Simulation summary

In experiments on AlAs (F-43m), the volume is 22.67 Å³/atom (diffraction). GGA-PBE predicts that AlAs (C2/m) has a V/N of 24.5 Å^3/atom. PET-OMAD-S+D3(BJ) (machine-learned potential) gives Ga2Al3P2As3 (R3m, #160) a V/N of 21.2 Å^3/atom.